DFT-HSE06 predicts that CaZnSbH (space group R-3m, #166) has a theoretical band gap of 1.0 eV.

DD-r2SCANH+SOC gives Mg2Cd3Te5 (space group I-4m2, #119) a theoretical band gap of 2.3 eV. Experiment gives Cd0.6Mg0.4Te (alloy, F-43m) a band gap of 2.35 eV (film, 5 K).